Within DFT-PBEsol, rhombohedral ordered SrS0.5Te0.5 [R-3m] is found to have a theoretical band-gap energy of 1.47 eV.
Within DFT-PBEsol, rhombohedral Hg4CdSeTe4 [R3m] ((11-20) biaxial strain, ε = +1.5%) is found to have a theoretical band-gap energy of 0.00 eV.
Within DFT-r2SCAN, MgZr2C [R3m] is found to have a theoretical band-gap energy of 0.00 eV.
trigonal WPbSrO6 [P312] was studied in r²SCAN+rVV10, where its theoretical band-gap energy equals 1.91 eV.
Within PBEsol+DMFT, Ta10CoCu [C2/m] is found to have a theoretical band-gap energy of 0.00 eV.
Within MS0, tetragonal CuTi4Sc [P4/mmm] is found to have a theoretical band-gap energy of 0.00 eV.
trigonal Al3Ga3P2Sb4 [P3m1] was studied in PBEsol+D3, where its theoretical band-gap energy equals 0.00 eV.
tetragonal Li2KSbS4 [I-42m] (+3% shear, axes [110] and [001]) was studied in HISS, where its theoretical band-gap energy equals 3.77 eV.
monoclinic ZrSe3 (zirconium triselenide) [P21/m] ((001) biaxial strain, ε = -1.5%) was studied in DFT (LDA), where its theoretical band-gap energy equals 0.00 eV. As measured, unstrained ZrSe3 (ZrSe3 type, P21/m) has an optical gap of 1.25 eV.
RbLiMg3O4 [Cm] was studied in BEEF-vdW, where its theoretical band-gap energy equals 3.52 eV.
tetragonal PbGeO4 [I41md] (in the SnGeO4 lattice) was studied in DFT-HSE06, where its theoretical band-gap energy equals 2.39 eV.
Within optB88-vdW, rhombohedral InCaSI [R3m] is found to have a theoretical band-gap energy of 1.86 eV.
wurtzite cadmium sulphide (ε = +1.5% along [1-100], all other strain components zero) was studied in EV93, where its theoretical band-gap energy equals 1.83 eV. When unstrained CdS (wurtzite, P63mc) is measured, the band gap is 2.5 eV.
Within PBE0, triclinic AlGa2InO6 [P1] is found to have a theoretical band-gap energy of 4.89 eV.
Within DFT (LDA), tetragonal ScMgNO [P4/mmm] is found to have a theoretical band-gap energy of 0.70 eV.
orthorhombic HfSr2Te4 [Pbam] was studied in DFT-HSE06, where its theoretical band-gap energy equals 1.09 eV.
Within DFT-HSE06, monoclinic Cu2NaKTeSe [C2/m] is found to have a theoretical band-gap energy of 1.31 eV.
tetragonal Al2AgPd [P4/mmm] was studied in DFT-PBEsol, where its theoretical band-gap energy equals 0.00 eV.
Within HSE12s+SOC, GeSiC [P3m1] (at 6 GPa) is found to have a theoretical band-gap energy of 0.00 eV.
orthorhombic NbC (niobium monocarbide) [Cmcm] (in the NbB lattice) was studied in DFT-HSE06, where its theoretical band-gap energy equals 0.00 eV. When unstrained NbC (Fm-3m) is measured, the band gap is 0 eV (a metal, no gap).
Within HLE16, tetragonal ordered In0.5Ga0.5N [I-42d] ((001) biaxial strain, ε = +0.5%) is found to have a theoretical band-gap energy of 1.20 eV. In the lab, In0.5Ga0.5N (alloy, wurtzite, P63mc) shows a band gap of 1.75 eV (film, 295 K, optical absorption).
Within DFT-HSE06, orthorhombic Cd2MgTe3 [Cmc21] is found to have a theoretical band-gap energy of 2.14 eV.
monoclinic ZnHgBe2Se4 [Cm] (+1.8% shear, axes [100] and [010]) was studied in HISS, where its theoretical band-gap energy equals 2.45 eV.
Within SCAN, tetragonal AlPt2MgBa [I-4m2] is found to have a theoretical band-gap energy of 0.00 eV.